Simulation summary

NpO2 (Fm-3m) by HSE06 => volume 13.2 A^3/atom; vs experiment: volume 13.37 Å³/atom (diffraction)
U2CoS5 (C2/c), +1.5% biaxial strain in the (001) plane by GGA-PBEsol => lattice parameter a 14.33 Å, unit cell dimension b 5.853 Å, unit-cell edge length c 6.829 Å, theoretical density 8.127 g/cm3, avg. NN distance rNN 2.462 Å, shortest S–X distance (X in the first shell) 2.361 Å
Zr4GeSSe9 (Cm) by r2SCAN+D3(BJ) => volume 24.9 A^3/atom
tungsten aluminum indium selenide W2AlInSe8 (Cm) by LAK => reflectivity at 589 nm 41.13 %, refractive index at a wavelength of 589 nm 2.965, optical constant k at λ = 589 nm 2.103, refractive index at a wavelength of 193 nm 2.036, optical constant k at λ = 193 nm 1.908